When VW<sub>3</sub>Ge<sub>2</sub>Si<sub>6</sub> (Cm, No. 8) ((100) biaxial strain, ε = -1%) is calculated with GGA-PBEsol, the a-axis lattice constant is 7.928 angstrom, the b lattice parameter is 4.499 angstrom, the unit cell dimension c is 8.994 angstrom, the density is 9.486 g/cm3, the mean NN distance is 2.575 angstrom and the shortest Ge–X distance (X in the first shell) is 2.576 angstrom.

When ordered Hf<sub>0.4</sub>Zr<sub>0.6</sub>Se<sub>2</sub> (R-3m, No. 166) is calculated with MACE-MPA-0 (machine-learned potential), the G<sub>Hill</sub> is 43.21 GPa, the E<sub>Hill</sub> is 110.7 GPa, the C<sub>11</sub> is 239.4 GPa, the C<sub>12</sub> is 54.59 GPa, the C<sub>13</sub> is 29.88 GPa and the C<sub>33</sub> is 109.8 GPa.

We ran r2SCAN+SOC on CdHgSe2 (P3m1) (remark: doubtful: it includes the strain energy of another functional's geometry) and found that its formation energy per atom is -0.51 eV atom⁻¹.

When AlBN<sub>2</sub> (P3m1, No. 156) ((0001) plane strained biaxially by +3%, remaining dimensions unchanged) is calculated with PET-OMat-S (machine-learned potential), the strain energy is 26.12 meV/atom and the average in-plane stress (σ<sub>xx</sub> + σ<sub>yy</sub>)/2 (tensile > 0) is 15.72 GPa.

We ran GGA-PBE on PtMoTe<sub>4</sub> (P-6m2, No. 187) and found that its D(E) averaged from about 0.2 eV below to about 0.2 eV above E<sub>F</sub> is 0.445 states/eV per atom.

When PtAu (Pm-3m, No. 221) is calculated with LDA (remark: doubtful: it includes the strain energy of another functional's geometry), the E − E(Pm) is 64.07 meV/atom.

When BaTiO<sub>3</sub> (Amm2, No. 38) (under 5 GPa) is calculated with GGA-PBEsol, the volume per atom is 12.3 Å³/atom. When BaTiO3 (Amm2) at ambient pressure is measured, the volume is 12.87 Å³/atom (diffraction).

We ran GGA-PBEsol on WC-type NbN and found that its a-axis lattice constant is 2.929 angstrom, its unit cell dimension c is 2.851 angstrom, its density is 8.380 g/cm3, its mean NN distance is 2.212 angstrom, its shortest Nb–X distance (X in the first shell) is 2.212 angstrom and its d<sub>max</sub> from Nb to its first coordination shell is 2.212 angstrom. As measured, it has a = 2.94, c = 2.79 Å (diffraction). As measured, NbN (δ, cubic, Fm-3m) has a density of 8.3 g/cm³.

When Mg2RuMnO6 (P21/c) is calculated with PBE+U, the volume per atom is 10.3 Å³/atom.

When Ti<sub>3</sub>AlN (Pm-3m, No. 221) is calculated with GGA-PBEsol, the volume per atom is 13.7 Å³/atom.

When HfSi<sub>3</sub>C<sub>4</sub> (P3m1, No. 156) is calculated with GFN1-xTB (tight binding) (remark: without LO-TO splitting), the ω<sub>max</sub>(Γ) is 846 cm⁻¹.

When Ba<sub>3</sub>GaPO<sub>7</sub> (P6<sub>3</sub>mc, No. 186) is calculated with GGA-PBE, the formation energy per atom is -2.56 eV atom⁻¹.

When Mn<sub>3</sub>CuZn<sub>4</sub> (Im-3m, No. 229) ((111) biaxial strain, ε = -2%) is calculated with GGA-PBE, the D(E) averaged from about 0.4 eV below to about 0.4 eV above E<sub>F</sub> is 0.519 states/eV per atom, the max. atomic spin moment m<sub>s</sub> is 3.152 Bohr magnetons and the strain energy is 10.96 meV/atom.

We ran GGA-PBEsol on VFe2Co (P4/mmm) (-0.75% uniaxial strain along [100]) (remark: doubtful) and found that its unit cell dimension c is 5.449 angstrom, its density is 8.270 g/cm3, its mean NN distance is 2.435 angstrom, its shortest Co–X distance (X in the first shell) is 2.440 angstrom, its d<sub>max</sub> from Co to its first coordination shell is 2.873 angstrom and its average Poisson strain is 0.268 %.

When Sc5In2GaN8 (Cm) (+1.5% uniaxial strain along [100]) is calculated with LAK, the effective mass of electrons is 0.48 m_0.

When YSc<sub>4</sub>N<sub>5</sub> (I4/m, No. 87) ((110) biaxial strain, ε = +1%) is calculated with PET-MAD-S 1.6 (machine-learned potential) (remark: without LO-TO splitting), the ω<sub>max</sub>(Γ) is 563 cm⁻¹.

We ran PW91 on Co<sub>3</sub>NiSi<sub>8</sub> (R-3m, No. 166) (under 5 GPa) and found that its D(E) averaged from about 0.4 eV below to about 0.4 eV above E<sub>F</sub> is 0.266 states/eV per atom.

When CsAsF<sub>6</sub> (R-3, No. 148) is calculated with LDA, the volume per atom is 15.1 Å³/atom.

When MoZrN2 (P-6m2) is calculated with GGA-PBE, the formation energy per atom is -0.90 eV atom⁻¹.

We ran GGA-PBE on MnFe<sub>2</sub>Co (R-3m, No. 166) (uniaxial strain ∥ [11-20]: -1%) (remark: doubtful) and found that its volume per atom is 10.9 Å³/atom.

When PdIn (Pm-3m) (at 10 GPa) is calculated with GGA-PBEsol, the a-axis lattice constant is 3.183 angstrom, the density is 11.39 g/cm3, the mean NN distance is 2.757 angstrom, the shortest In–X distance (X in the first shell) is 2.757 angstrom, the d<sub>max</sub> from In to its first coordination shell is 2.757 angstrom and the relative volume change is -5.954 %. In experiments on PdIn (CsCl type, Pm-3m) at ambient pressure, a = 3.246 Å.

When wolframite NiWO<sub>4</sub> ((001) biaxial strain, ε = -0.75%) is calculated with mBJ, the total magnetic moment per atom is 0.33 μB/atom.

We ran r2SCAN+SOC on Hf3W3C5 (Cm) (+0.5% biaxial strain in the (001) plane) and found that its D(E) averaged from about 0.4 eV below to about 0.4 eV above E<sub>F</sub> is 0.351 states/eV per atom.

We ran PET-OMat-S+D3(BJ) (machine-learned potential) on Na<sub>2</sub>HCl (R-3m, No. 166) ((10-10) biaxial strain, ε = +1%) and found that its lowest ω<sub>opt</sub>(Γ) (< 0 if imaginary) is 130.1 cm⁻¹.